DFT results

Q: What does GGA-PBEsol give for Ge3Si5 (Fmm2)?
A: The atomic volume is 21 Å³ per atom.

Q: What does r²SCAN give for MgZr₃N (Pm3̄m)?
A: The atomic volume is 18 Å³ per atom.

Task: estimate the MACE-MPA-0 (machine-learned potential) result for Au₆Sn₅ (C2/m).
Answer: atomic volume 23 Å³ per atom

Q: What does MACE-MPA-0 (machine-learned potential) give for Co₇Cu (Imm2)?
A: The atomic volume is 11 Å³ per atom.

Task: estimate the GGA-PBEsol result for RuCo₃Ni₄Ge₄ (P3m1).
Answer: atomic volume 12 Å³ per atom

Q: What does GGA-PBEsol give for Ca₃SiO (Imma)?
A: The atomic volume is 20 Å³ per atom.
As measured, Ca3SiO (Pnma) has a volume of 20.98 Å³/atom (diffraction).

Task: estimate the r²SCAN+rVV10 result for C₂₀H₁₀N₄O₂ (P1̄).
Answer: atomic volume 10 Å³ per atom
When C20H10N4O2 (P-1) is measured, the volume is 10.30 Å³/atom (296 K, diffraction).

Task: estimate the SOGGA result for ZrTiNbSb (I4/mmm).
Answer: atomic volume 19 Å³ per atom

Q: What does r²SCAN give for BaSe (P63/mmc)?
A: The atomic volume is 36 Å³ per atom.
In the lab, BaSe (Fm-3m) shows a volume of 35.94 Å³/atom (diffraction).

Task: estimate the PBEsol+D3(BJ) result for silicon(IV) selenide (SiSe₂) (P3̄m1).
Answer: atomic volume 20 Å³ per atom
As measured, SiSe2 (Ibam) has a volume of 28.28 Å³/atom (diffraction).

Q: What does rev-vdW-DF2 give for Bi3GaS3Te3 (Pm) (+2.4% biaxial strain in the (001) plane)?
A: The atomic volume is 30 Å³ per atom.

Q: What does MEAM (force field) give for MnFe₃ (Pmma)?
A: The atomic volume is 12 Å³ per atom.

Task: estimate the LDA result for SbNS₂F₆ (C2/m) (at 2 GPa).
Answer: atomic volume 14 Å³ per atom

Q: What does SevenNet-l3i5 (machine-learned potential) give for AuTaS₃ (Cmcm) (at 12 GPa)?
A: The atomic volume is 17 Å³ per atom.

Task: estimate the r²SCAN result for ordered Ga₀.₄Al₀.₃In₀.₃P₀.₄Sb₀.₆ (Cm).
Answer: atomic volume 27 Å³ per atom

Task: estimate the r²SCAN result for IrRhZnAl (F-43m).
Answer: atomic volume 13 Å³ per atom

Task: estimate the r²SCAN result for Nb₃Mo₂WC₂N₄ (Cm).
Answer: atomic volume 11 Å³ per atom

Task: estimate the MACE-MPA-0 (machine-learned potential) result for Ti4TaAl5 (P4/mmm) (+1.6% biaxial strain in the (001) plane).
Answer: atomic volume 16 Å³ per atom

Task: estimate the SevenNet-0 (machine-learned potential) result for Gd₂AgZn (P4/mmm).
Answer: atomic volume 24 Å³ per atom

Task: estimate the GGA-PBEsol result for Ba₂ScAuS₆ (Fm3̄m).
Answer: atomic volume 23 Å³ per atom

Q: What does GGA-PBEsol give for Rb₂CaMgBi₂ (P4̄m2)?
A: The atomic volume is 38 Å³ per atom.

Q: What does PET-MAD-S 1.6+D3(BJ) (machine-learned potential) give for TiSn₂S₄Se₂ (Cm)?
A: The atomic volume is 23 Å³ per atom.

Task: estimate the r²SCAN result for cadmium monosulfide (CdS) (P3₁21) (remark: doubtful).
Answer: atomic volume 22 Å³ per atom
Experiment gives CdS (F-43m) a volume of 24.81 Å³/atom (diffraction).

Q: What does r²SCAN give for K₂NaP (P6₃/mmc)?
A: The atomic volume is 30 Å³ per atom.